Compound; Symmetry; Case; Theory; Remark; Result; expt.
MoO3; Pbcn, orthorhombic; -; PBEsol; -; E_form -1.98 eV per atom; MoO3 (orthorhombic, Pnma): formation enthalpy -745.17 kJ/mol (298.15 K, combustion calorimetry)
BeZnGe2As4; I-4; -; HSE06; -; "calculated minimum vertical gap between the valence and conduction bands 1.59 eV; calculated E_gap with SO coupling 1.19 eV"; -
S4N4; I-42m, tetragonal; -; r2SCAN; -; bulk modulus B 4 GPa; -
DyNbO4; C2/c, monoclinic; -; r2SCAN0; 4f levels left out; calculated minimum vertical gap between the valence and conduction bands 6.58 eV; band gap 4.93 eV (monoclinic fergusonite, powder, UV-vis diffuse reflectance)
beta-Ga2Se3; Cc, monoclinic; -; r2SCAN+rVV10; -; "ρ 5.08 g cm⁻³; ΔE vs. competing phases -24 meV/atom; E_coh per atom 3.53 eV per atom"; Ga2Se3 (phase not stated): cohesive energy 3.37 eV per atom (heats of formation)
Sc5O7; C2/m; -; anisotropic Eliashberg theory in r2SCAN; -; anisotropic Eliashberg T_c (r2SCAN, with any spin-orbit correction) 0.0 K; -
foordite (SnNb2O6); -; -; r2SCAN; -; E_form -2.59 eV per atom; -
Li5Ni5Sn2O12; C2, monoclinic; -; r2SCAN+U, with HSE06's ε∞; -; low-frequency dielectric constant 13.9; -
Li3CuNb4O12; P1, triclinic; -; r2SCAN; -; "shear elastic modulus 60 GPa; modulus of elasticity in tension 156 GPa"; -
alpha-Fe; -; -; r2SCAN, with independent particles; -; "imaginary refractive index k of the film at 365 nm 2.83; thin-film refractive index (n) at λ = 365 nm 3.15"; -
TmCuTe2; R-3m, rhombohedral; -; Boltzmann equation in the hybrid HSE06; -; "wave-like tunneling fraction of κ_L at room temperature from the Boltzmann transport equation with HSE06 3.00 %; ratio of largest to smallest principal lattice thermal conductivity at room temperature from the phonon Boltzmann equation at the HSE06 level 1.14; HSE06 Boltzmann-transport lattice thermal conductivity κ_l along the poorest-conducting direction at room temperature 2.40 W/(m K); average phonon linewidth as a percentage of frequency at room temperature from a BTE calculation at the HSE06 level 4.20 %; average lattice thermal conductivity at room temperature from the Boltzmann transport equation (HSE06) 2.51 W/(m K); HSE06 mean lattice thermal conductivity κ_lat at room temperature including boundary scattering in 20 nm grains 1.04 W/(m K)"; -
rock salt MnO; Fm-3m, cubic; -; r2SCAN; -; net magnetic moment μ 0.00 μB/atom; -
Sr2SbCl; I41/amd; -; r2SCAN; -; net magnetic moment μ 0.00 μB/atom; -
Sr2Ca2Sb2O; I4/mmm, tetragonal; -; r2SCAN; -; "ρ 4.40 g cm⁻³; ΔE vs. competing phases -60 meV/atom; E_coh per atom 4.14 eV per atom"; -
La2SnAs; Cmcm, orthorhombic; -; r2SCAN; -; "ρ 6.26 g cm⁻³; ΔE vs. competing phases 19 meV/atom; E_coh per atom 4.86 eV per atom; DOS at E_F 0.52 per eV per atom"; -
Ca3PtZn2; Pnma; (201) surface; r2SCAN; -; surface energy 0.64 J m⁻²; -
KCa3Pd8; R3m, rhombohedral; -; r2SCAN; -; bulk modulus B 97 GPa; -
Zn2VN3; Cmc2_1, orthorhombic; -; r2SCAN+rVV10; -; E_form -0.64 eV per atom; -
tetragonal Ru2Ge3; -; -; r2SCAN; -; "ρ 9.14 g cm⁻³; ΔE vs. competing phases 6 meV/atom; E_coh per atom 5.17 eV per atom"; Ru2Ge3 (orthorhombic Ru2Ge3 type, Pbcn): density 9.23 g/cm³ (X-ray density)
Zn3Sb2O8; P21/c; -; HSE06; -; calculated bandgap 3.17 eV; -
NdFe6Ga6; Immm, orthorhombic; -; r2SCAN; -; "shear elastic modulus 68 GPa; modulus of elasticity in tension 168 GPa"; -
Ca7SiN6; Pbcn, orthorhombic; -; HSE06; -; calculated minimum vertical gap between the valence and conduction bands 2.88 eV; -
Na3MgHP2O8; P-1, triclinic; -; r2SCAN+rVV10; -; bulk modulus B 83 GPa; -
MgBeTe2; I-42d, tetragonal; temperature: 300, mass of: Mg, mass: 112.4; Boltzmann equation in r2SCAN, with Mg's mass set to 112.4; -; "off-diagonal share of the phonon thermal conductivity at room temperature from r2SCAN Boltzmann transport with one atomic species assigned a different mass 1.34 %; r2SCAN BTE 4ph share of heat-carrying phonon scattering at room temperature with mass substitution on one element 7.9 %; κ-weighted median phonon MFP at room temperature with mass substitution on one element (Boltzmann transport, r2SCAN meta-GGA) 123.8 nm; κ_L along a at room temperature (BTE, r2SCAN, one element's mass modified) 7.81 W/(m K); b-direction κ_ph at room temperature from the Peierls–Boltzmann equation at the r²SCAN level, with one element assigned a different atomic mass 7.81 W/(m K); κ_L along c at room temperature (r2SCAN BTE, mass of one atomic species changed) 6.57 W/(m K)"; -
Li2CaGeO4; I-42m, tetragonal; -; HSE06; -; calculated minimum vertical gap between the valence and conduction bands 6.24 eV; -
Zn3BeS4; R3m, rhombohedral; -; r2SCAN with independent particles and HSE06's gap, at long wavelengths; -; "Δn(ω→0) in the IPA 0.022; long-wavelength refractive index (IPA) 2.27"; -
Ba2Bi3; Immm; -; r2SCAN; -; calculated bandgap 0.00 eV; band gap 0 eV (a metal, no gap)
Tb2Ni3Si5; Ibam, orthorhombic; -; PBEsol; -; electrical resistivity at 300 K 22.7 micro-ohm cm; -
Ca2La3N4; C2/m, monoclinic; wavelength: 633, thickness: 10; r2SCAN, for the best-conducting or the mean polarisation; -; "lowest plasmon excitation energy (polarization-averaged or polarized along the best-conducting direction) 0.71 eV; photon energy at which the imaginary part of the interband dielectric function reaches 1 (highest-conductivity polarization or polarization average) 1.28 eV"; -
Ag2NiMnO4; P2/m, monoclinic; -; HSE06; -; "maximum phonon frequency ω_max at Γ (HSE06, no NAC) 666 1/cm; HSE06 I_IR of the most intense line 2215 km/mol per formula unit; ΣI_IR/V (all modes, HSE06) 56.35 km/mol per Å³; relative contribution of the most intense peak to the total infrared intensity at the HSE06 level 42 %; HSE06 frequency of the most intense IR mode 419 1/cm"; -
Cu2MgIn2S5; Cm, monoclinic; -; HSE06; -; E_form -0.81 eV per atom; -
tetragonal double perovskite Ba2YTaO6; -; -; r2SCAN0; -; E_form -3.52 eV per atom; -